* CuScSnSe3 (C2/m): DFT (r2SCAN) atomic volume 22.5 Å^3/atom
* Ag4Cu2F9 (C2/c): r2SCAN+U atomic volume 14.1 Å^3/atom
* SrMg2AuZn (I4mm, No. 107): DFT (r2SCAN) atomic volume 23.8 Å^3/atom
* Fe2B2O5 (P1): r2SCAN+U atomic volume 10.5 Å^3/atom
* SrMg2In (Cmcm, No. 63): DFT (r2SCAN) atomic volume 29.7 Å^3/atom
* CsSrFe2Br8 (P-1, No. 2): r2SCAN+U+rVV10 atomic volume 36.5 Å^3/atom
* V6NiAu (Pm-3): DFT (r2SCAN) atomic volume 13.6 Å^3/atom
* Zr6Zn23Si (Fm-3m): DFT (r2SCAN) atomic volume 15.4 Å^3/atom
* Cs3HgBr5 (Pnma): r2SCAN+rVV10 atomic volume 39.6 Å^3/atom; vs measured: volume 40.47 Å³/atom (diffraction)
* EuVO4 (I41/a): DFT (r2SCAN) atomic volume 12.3 Å^3/atom
* Mn4SnTe8 (R-3m, No. 166): r2SCAN+rVV10 atomic volume 29.1 Å^3/atom
* Li3Cu2W4O16 (P1, No. 1): DFT (r2SCAN) atomic volume 11.0 Å^3/atom
* Rb2MoI2Br4 (C2/m, No. 12): r2SCAN+U+rVV10 atomic volume 35.0 Å^3/atom
* Ba2PtZn (Amm2, No. 38): DFT (r2SCAN) atomic volume 32.9 Å^3/atom
* TlMnF6 (P-1, No. 2): r2SCAN+U atomic volume 13.9 Å^3/atom
* Sr2Mg3Si4 (C2/m, No. 12): DFT (r2SCAN) atomic volume 22.7 Å^3/atom